PBEsol predicts that SnGeCS (space group R3m) (at 16 GPa) has an a-axis length of 3.895 Å, a lattice parameter c of 14.48 Å, a density of 6.166 g/cm³, an average distance from each atom to its closest neighbor of 2.129 Å, a distance from carbon to the closest atom in its first coordination shell of 2.002 Å and a largest C–ligand distance in the first coordination shell of 2.002 Å. PBE+D3(BJ) gives Cu3TeS3Cl (space group R3m) (-2.4% biaxial strain in the (10-10) plane) (remark: doubtful) a hole effective mass (harmonic mean over directions) of 0.871 m₀. PBE predicts that cubic strontium hafnium oxide (space group Pm-3m) (at 8 GPa) has a cell volume per atom of 13.6 Å^3/atom. HSE06@PBE gives ordered Sn0.25Ge0.5Si0.25O2 (space group Cmmm) (-1.5% uniaxial strain along [100]) a theoretical minimum direct energy gap of 3.763 eV. HSE06@PBE predicts that AlGaInP3 (space group P3m1) (-1% biaxial strain in the (0001) plane) has a theoretical minimum direct energy gap of 1.843 eV. PBE predicts that cristobalite-type BPO4 (space group I-4) (-3% biaxial strain in the (001) plane, other dimensions held) has an energy relative to the unstrained structure of 8.467 meV/atom and an average of the two in-plane principal stresses (tension taken as positive) of -3.645 GPa. PBEsol gives Mo4TaCN4 (space group P-6m2) (on the lattice of TaNb4CN4) a theoretical band-gap energy of 0.00 eV. GLLB-SC predicts that silicon(IV) oxide (space group P6222) has a theoretical band-gap energy of 9.71 eV. As measured, SiO2 (quartz, P3121) has a band gap of 9.0 eV (approximate). PET-OMat-S (machine-learned potential) gives Sc3GaO6 (space group R3) (+1% biaxial strain in the (0001) plane, other dimensions held) an energy relative to the unstrained structure of 3.169 meV/atom and an average of the two in-plane principal stresses (tension taken as positive) of 4.309 GPa. WC predicts that gallium monophosphide (space group R-3m) (+1% biaxial strain in the (11-20) plane) (remark: doubtful) has an effective mass of electrons of 0.25 m₀. When unstrained GaP (zincblende, F-43m) is measured, the electron mass is 0.35 m_e (X minimum). r2SCAN gives ScYN2 (space group P4/mmm) a theoretical band-gap energy of 0.44 eV. r2SCAN gives fct FePt a net spin moment of 1.75 μB/atom. In experiments on FePt (P4/mmm), the net moment is 1.7 μB/atom. HSE06@PBE gives AlInO3 (space group R-3c) a theoretical band-gap energy of 3.78 eV. PBE gives PbSi7C8 (space group P3m1) (-3% uniaxial strain along [0001]) a cell volume per atom of 11.1 Å^3/atom. vdW-DF-cx predicts that barium iron tantalate (space group P4/mmm) (-3% biaxial strain in the (001) plane, other dimensions held) (remark: not the ground state) has an average DOS within approximately ±0.2 eV of the Fermi level of 0.222 states/eV per atom, a spin polarization near the Fermi level of -51.76 % and a largest on-site spin moment of 3.170 μ_B. r2SCAN gives Zn4SSe3 (space group Cm) (Cm order with 46% unlike pairs) a formation energy from the elements of -0.87 eV/atom. MACE-MPA-0 (machine-learned potential) gives TaTiSiGe (space group Pmmm) a cell volume per atom of 16.0 Å^3/atom. LDA predicts that ordered Sn0.25Si1.75GeC (space group P3m1) (+1.6% biaxial strain in the (0001) plane) has an average DOS within approximately ±0.4 eV of the Fermi level of 0.119 states/eV per atom. PBEsol predicts that SnZrSr2O6 (space group Fm-3m) (on the lattice of Ba2ZrSnO6) (remark: without LO-TO splitting) has a highest Γ-point phonon frequency of 778 1/cm. PBEsol gives GeSb2S4 (space group I-4m2) (on the lattice of GeSb2Se4) an average distance from each atom to its closest neighbor of 2.751 Å and a mean first-shell distance at the S site of 2.804 Å. PET-OMat-S (machine-learned potential) predicts that rock-salt AgCl (space group Fm-3m) (at 4 GPa) has a cell volume per atom of 20.3 Å^3/atom. When AgCl (Fm-3m) at ambient pressure is measured, the volume is 21.33 Å³/atom (diffraction). SevenNet-l3i5 (machine-learned potential) predicts that Heusler Ni2MnSn (space group Fm-3m) has a cell volume per atom of 13.8 Å^3/atom. Experiment gives it a volume of 13.85 Å³/atom (diffraction). PBE predicts that B1 scandium monoarsenide has a cell volume per atom of 20.7 Å^3/atom. In experiments on ScAs (Fm-3m), the volume is 20.39 Å³/atom (diffraction). r2SCAN predicts that Al2CuAg (space group P-6m2) (-1% biaxial strain in the (0001) plane) (remark: doubtful) has an energy relative to the unstrained structure of 2.326 meV/atom.